With r²SCAN+rVV10, we obtain for the lithium manganese arsenide LiMnAs (P4/nmm) a largest atomic magnetic moment of 4.01 μB, a saturation magnetization of 0.00 T and a magnetic energy difference ΔE = E_other − EFM (lowest-energy other order) of -435.5 meV per magnetic atom. In the lab, it shows an ordered moment of 3.72 μB (tetragonal, antiferromagnetic, for Mn, 1.6 K, neutron powder diffraction). Calculations on the La-Fe-Ga compound La₂FeGa₆ (Fm-3m) with DFT (r2SCAN) yield a largest atomic magnetic moment of 2.77 μB, a saturation magnetization of 0.17 T, a spin polarization ratio at the Fermi energy (absolute value) of 14 % and a magnetic energy difference ΔE = E_other − EFM (lowest-energy other order) of 70 meV per magnetic atom. With DFT (r2SCAN), we obtain for the copper molybdenum oxide Cu₂MoO₅ (C2/m) a largest atomic magnetic moment of 0.63 μB, a saturation magnetization of 0.00 T and a magnetic energy difference ΔE = E_other − EFM (lowest-energy other order) of -13 meV per magnetic atom. With DFT (r2SCAN), we obtain for the aluminum vanadium oxide Al₂V₂O₇ (P-1) (remark: the magnetic order is undecided) a largest atomic magnetic moment of 0.79 μB, a saturation magnetization of 0.23 T and a magnetic energy difference ΔE = E_other − EFM (lowest-energy other order) of -1 meV per magnetic atom. Calculations on KMn4As3 (P4/mmm) with r²SCAN+rVV10 yield a largest atomic magnetic moment of 4.37 μB and a saturation magnetization of 1.21 T. Calculations on the Mg-Cr-Bi compound Mg₂CrBi (P4/nmm) with r²SCAN+rVV10 yield a largest atomic magnetic moment of 3.08 μB, a saturation magnetization of 0.00 T, a spin polarization ratio at the Fermi energy (absolute value) of 0.00 % and a magnetic energy difference ΔE = E_other − EFM (lowest-energy other order) of -618 meV per magnetic atom. With DFT (r2SCAN), we obtain for Mn₂Rh₃O₇(OH) (Cm) (remark: the magnetic order is undecided) a largest atomic magnetic moment of 3.01 μB, a saturation magnetization of 0.00 T and a magnetic energy difference ΔE = E_other − EFM (lowest-energy other order) of -150 meV per magnetic atom. With DFT (r2SCAN), we obtain for Ti4Mn6GeSi (P-3m1) (remark: the magnetic order is undecided) a largest atomic magnetic moment of 2.49 μB, a saturation magnetization of 0.16 T and a spin polarization ratio at the Fermi energy (absolute value) of 22 %. Calculations on NiCoIr2O6 (R3) with r²SCAN+U yield a largest atomic magnetic moment of 2.56 μB, a saturation magnetization of 0.34 T, a spin polarization ratio at the Fermi energy (absolute value) of 100 % and a magnetic energy difference ΔE = E_other − EFM (lowest-energy other order) of -11 meV per magnetic atom. With DFT (r2SCAN), we obtain for the copper magnesium oxide Cu₄MgO₅ (C2/c) a largest atomic magnetic moment of 0.60 μB, a saturation magnetization of 0.00 T and a magnetic energy difference ΔE = E_other − EFM (lowest-energy other order) of -79 meV per magnetic atom. With r²SCAN+U, we obtain for alpha-SrCr₂O₄ a largest atomic magnetic moment of 2.41 μB, a saturation magnetization of 0.00 T and a magnetic energy difference ΔE = E_other − EFM (lowest-energy other order) of -29 meV per magnetic atom. With DFT (r2SCAN), we obtain for Zn2Fe3N3 (P63/mmc) a largest atomic magnetic moment of 2.93 μB, a saturation magnetization of 0.00 T, a spin polarization ratio at the Fermi energy (absolute value) of 0.00 % and a magnetic energy difference ΔE = E_other − EFM (lowest-energy other order) of -5.4 meV per magnetic atom. Calculations on the nickel scandium selenide NiScSe (P-1) with r²SCAN+rVV10 (remark: the magnetic order is undecided) yield a largest atomic magnetic moment of 0.51 μB, a saturation magnetization of 0.05 T, a spin polarization ratio at the Fermi energy (absolute value) of 32 % and a magnetic energy difference ΔE = E_other − EFM (lowest-energy other order) of 0.0 meV per magnetic atom. With r²SCAN+rVV10, we obtain for Sr₃Nb₂CS₄ (C2/c) (remark: the magnetic order is undecided) a largest atomic magnetic moment of 0.05 μB, a saturation magnetization of 0.00 T and a spin polarization ratio at the Fermi energy (absolute value) of 1 %. Calculations on the barium titanium fluoride Ba₂TiF₆ (Pbca) with r²SCAN+U yield a largest atomic magnetic moment of 1.33 μB, a saturation magnetization of 0.00 T and a magnetic energy difference ΔE = E_other − EFM (lowest-energy other order) of -3.9 meV per magnetic atom. With r²SCAN+U, we obtain for the molybdenum oxide Mo₃O₅ (C2/m) a largest atomic magnetic moment of 1.66 μB, a saturation magnetization of 0.00 T and a magnetic energy difference ΔE = E_other − EFM (lowest-energy other order) of -191 meV per magnetic atom.